First-principles data

WC run on B4 Hf1 Ti1 (#191) finished: lowest optical phonon frequency at Γ (imaginary shown as negative) = 226.4 1/cm
PET-OMat-S (machine-learned potential) run on Pt2 Si2 Th1 (#139), fixed ThNi2Si2 cell finished: lowest optical phonon frequency at Γ (imaginary shown as negative) = 93.27 1/cm
PET-OMAD-S (machine-learned potential) run on As1 Nb2 P1 (#44) finished: lowest optical phonon frequency at Γ (imaginary shown as negative) = 149.9 1/cm
PBEsol run on Al4 As2 P1 Sb1 (#156), fixed Ga4PAs2Sb cell finished: lowest optical phonon frequency at Γ (imaginary shown as negative) = 43.30 1/cm
Tersoff (force field) run on Ge7 Si1 (#25), +2.25% shear deformation between [100] and [010] finished: lowest optical phonon frequency at Γ (imaginary shown as negative) = 109.2 1/cm
MACE-MPA-0 (machine-learned potential) run on NiAs-type PtSn, under uniaxial strain of -2% in the [11-20] direction finished: lowest optical phonon frequency at Γ (imaginary shown as negative) = 77.40 1/cm
PBEsol run on VTaC2 (P-6m2) finished: lowest optical phonon frequency at Γ (imaginary shown as negative) = 187.8 1/cm
PBE run on Cd1 Hg1 Se2 (#156), under uniaxial strain of +1.2% in the [1-100] direction finished: lowest optical phonon frequency at Γ (imaginary shown as negative) = 27.84 1/cm
BLYP run on wurtzite mercury sulfide (#186), under uniaxial strain of -2.4% in the [11-20] direction finished: lowest optical phonon frequency at Γ (imaginary shown as negative) = 24.54 1/cm
PBE run on Ag4 Ca1 Cd1 La2 (#123) finished: lowest optical phonon frequency at Γ (imaginary shown as negative) = 14.31 1/cm
PBE run on β-tin (#141), uniaxially strained by -2.4% along [110], zero transverse strain finished: lowest optical phonon frequency at Γ (imaginary shown as negative) = 44.85 1/cm
GFN1-xTB (tight binding) run on carbon (C), freestanding sheet, uniaxially strained in-plane by +0.5%, normal to a shortest lattice vector finished: lowest optical phonon frequency at Γ (imaginary shown as negative) = 769.3 1/cm
PBE run on wurtzite boron arsenide (#186) finished: lowest optical phonon frequency at Γ (imaginary shown as negative) = 132.7 1/cm, direction-averaged optical dielectric constant = 9.684, n_avg (long-wavelength limit, mean over directions) = 3.112, optical birefringence (extraordinary minus ordinary) = 0.102; vs experiment: BAs (F-43m): refractive index = 3.02 (single crystal, at 778 nm, Brewster angle)
PBE run on TaAs (P-6m2), +3% biaxial strain in the (0001) plane, other dimensions held finished: lowest optical phonon frequency at Γ (imaginary shown as negative) = 211.6 1/cm
PET-MAD-S 1.6 (machine-learned potential) run on B4 In4 N12 Sc1 Y3 (#156) finished: lowest optical phonon frequency at Γ (imaginary shown as negative) = 67.44 1/cm
PBEsol run on L10 NiCu (P4/mmm), -2.4% biaxial strain in the (001) plane finished: lowest optical phonon frequency at Γ (imaginary shown as negative) = 190.4 1/cm
PET-MAD-S 1.6 (machine-learned potential) run on Nb1 Si4 Ti1 (#38) finished: lowest optical phonon frequency at Γ (imaginary shown as negative) = 155.2 1/cm
PBEsol run on Al2 Lu1 O6 Sc1 (#164) finished: lowest optical phonon frequency at Γ (imaginary shown as negative) = 102.9 1/cm
MACE-MPA-0 (machine-learned potential) run on magnesium germanium nitride (MgGeN2) (#187) finished: lowest optical phonon frequency at Γ (imaginary shown as negative) = 124.2 1/cm
MACE-MPA-0 (machine-learned potential) run on C5 Si3 V2 (#156) finished: lowest optical phonon frequency at Γ (imaginary shown as negative) = 97.46 1/cm
MACE-MPA-0 (machine-learned potential) run on Cs3 Nb1 O8 (#121) finished: lowest optical phonon frequency at Γ (imaginary shown as negative) = 49.50 1/cm
PBE+D3(BJ) run on AlOCl (Pmmn), -1% uniaxial strain along [100] finished: lowest optical phonon frequency at Γ (imaginary shown as negative) = 121.8 1/cm
PET-OMat-S (machine-learned potential) run on C6 Ta5 (#193) finished: lowest optical phonon frequency at Γ (imaginary shown as negative) = 89.67 1/cm
SevenNet-l3i5+D3(BJ) (machine-learned potential) run on C5 Si4 Sn1 (#160) finished: lowest optical phonon frequency at Γ (imaginary shown as negative) = 97.39 1/cm
PET-OMat-S (machine-learned potential) run on Au7 Mo1 (#225) finished: lowest optical phonon frequency at Γ (imaginary shown as negative) = 53.81 1/cm
SevenNet-l3i5 (machine-learned potential) run on Be2 C1 Ca1 S1 (#156), +1.2% isotropic strain within the (0001) plane finished: lowest optical phonon frequency at Γ (imaginary shown as negative) = 163.1 1/cm
SevenNet-l3i5 (machine-learned potential) run on Au1 Cl3 Cu2 (#164) finished: lowest optical phonon frequency at Γ (imaginary shown as negative) = -83.67 1/cm
PBEsol run on SiSn (P63mc) finished: lowest optical phonon frequency at Γ (imaginary shown as negative) = 43.04 1/cm
r2SCAN run on yttrium trialuminide (YAl3) (#225) finished: lowest optical phonon frequency at Γ (imaginary shown as negative) = 158.3 1/cm
PBE run on Mo1 W1 (#65), -2.4% isotropic strain within the (001) plane finished: lowest optical phonon frequency at Γ (imaginary shown as negative) = 139.1 1/cm
SevenNet-0+D3(BJ) (machine-learned potential) run on Na1 Nb1 S3 (#161) finished: lowest optical phonon frequency at Γ (imaginary shown as negative) = 70.87 1/cm
PET-OMat-S (machine-learned potential) run on Ge1 Se4 Sn1 (#14) finished: lowest optical phonon frequency at Γ (imaginary shown as negative) = -44.83 1/cm